DFT results

Task: estimate the r2SCAN result for Na2La4Ta2S11O (P1) (at 4.5 GPa).
Answer: volume 21.2 Å³ per atom

Experiment gives AgAlO2 (P63/mmc) a volume of 11.09 Å³/atom (diffraction).
Q: What does CHGNet 0.3.0 (machine-learned potential) give for AgAlO2 (P63/mmc)?
A: The volume is 11.4 Å³ per atom.

Q: What does MACE-MPA-0+D3(BJ) (machine-learned potential) give for Mg3PBrI2 (Pm)?
A: The volume is 30.7 Å³ per atom.

Q: What does MACE-MPA-0 (machine-learned potential) give for O6SeTe (No. 34)?
A: The volume is 12.5 Å³ per atom.

Experiment gives unstrained CaMnO6Si2 (C2/c) a volume of 11.65 Å³/atom (diffraction).
Q: What does HSE06 give for CaMnO6Si2 (No. 148) (uniaxially strained by -2% along [11-20])?
A: The volume is 12.7 Å³ per atom.

Q: What does r2SCAN give for SnSr2Te3 (No. 12)?
A: The volume is 36.2 Å³ per atom.

Task: estimate the PBEsol result for ordered Mg0.6Zn0.3Cd0.1 (No. 8) (remark: doubtful: it relaxed to a cell whose proportions differ from the given one's by over 8%).
Answer: volume 19.8 Å³ per atom

Task: estimate the PBEsol result for In2Al4N3Sb3 (P3m1).
Answer: volume 20.4 Å³ per atom

Q: What does r2SCAN give for LaZn3Ga (I4mm)?
A: The volume is 19.4 Å³ per atom.

Q: What does MACE-MPA-0 (machine-learned potential) give for Ba2SeTe (P4/mmm)?
A: The volume is 40.8 Å³ per atom.

Task: estimate the PBEsol result for Ca3O4V (No. 13).
Answer: volume 12.2 Å³ per atom

Task: estimate the HISS result for MgCd2S2Te (P3m1) (at 6 GPa).
Answer: volume 24.9 Å³ per atom

Task: estimate the r2SCAN result for SrAg2O2 (I41/amd).
Answer: volume 16.7 Å³ per atom

Task: estimate the HSE06 result for Cu6TaVZn4 (No. 139).
Answer: volume 13.3 Å³ per atom

Task: estimate the r2SCAN+rVV10 result for CoSnCl5F (P1) (at 2 GPa).
Answer: volume 20.0 Å³ per atom

Task: estimate the PBEsol result for MgZn3Se4 (P-43m).
Answer: volume 23.3 Å³ per atom

Task: estimate the r2SCAN result for Al6TaTi4W (No. 12).
Answer: volume 15.9 Å³ per atom

Task: estimate the LDA result for CN3Zr4 (No. 38).
Answer: volume 12.1 Å³ per atom

Task: estimate the PBEsol result for Cd2HgSTe3Zn (No. 38).
Answer: volume 30.1 Å³ per atom

Measurements on unstrained CaZn2As2 (P-3m1) find a volume of 21.03 Å³/atom (diffraction).
Task: estimate the PET-OMAD-S (machine-learned potential) result for CaZn2As2 (P-3m1) (-3% biaxial strain in the (0001) plane).
Answer: volume 19.5 Å³ per atom

Q: What does r2SCAN+SOC give for PdAuAgIn (I-4m2) (-2.4% biaxial strain in the (100) plane)?
A: The volume is 17.1 Å³ per atom.

Task: estimate the r2SCAN+D3(BJ) result for As2Bi4Se3 (No. 164) (uniaxially strained by -2% along [1-100]).
Answer: volume 27.7 Å³ per atom

In experiments on GeS (Pnma), the volume is 20.48 Å³/atom (diffraction).
Task: estimate the PBEsol result for germanium(II) sulfide (GeS) (No. 198).
Answer: volume 19.0 Å³ per atom

Q: What does PBEsol give for Mg3Mn3Se4Te2 (P3m1) (+3% biaxial strain in the (0001) plane) (remark: not the ground state)?
A: The volume is 28.2 Å³ per atom.

Task: estimate the PBEsol result for AgAuMgPd (No. 47).
Answer: volume 16.0 Å³ per atom

Task: estimate the EAM (force field) result for AgAl3Ti2 (No. 65) (+0.75% biaxial strain parallel to (010)) (remark: doubtful: it relaxed to a cell whose proportions differ from the given one's by over 8%).
Answer: volume 17.5 Å³ per atom

Q: What does BEEF-vdW give for aluminum monophosphide (AlP) (No. 136) (+1.5% biaxial strain parallel to (100))?
A: The volume is 22.1 Å³ per atom.

Q: What does mBEEF give for AgBiCd (No. 186)?
A: The volume is 25.4 Å³ per atom.

Q: What does MACE-MPA-0 (machine-learned potential) give for Y2SnN2 (I4/mmm) (remark: doubtful: it relaxed to a cell whose proportions differ from the given one's by over 8%)?
A: The volume is 18.5 Å³ per atom.

Task: estimate the r2SCAN result for Ba6S6Se2Zr (No. 225).
Answer: volume 34.3 Å³ per atom

Q: What does LDA give for KHS (R3m)?
A: The volume is 20.7 Å³ per atom.

Task: estimate the PBEsol result for Sc2Se (No. 194).
Answer: volume 21.9 Å³ per atom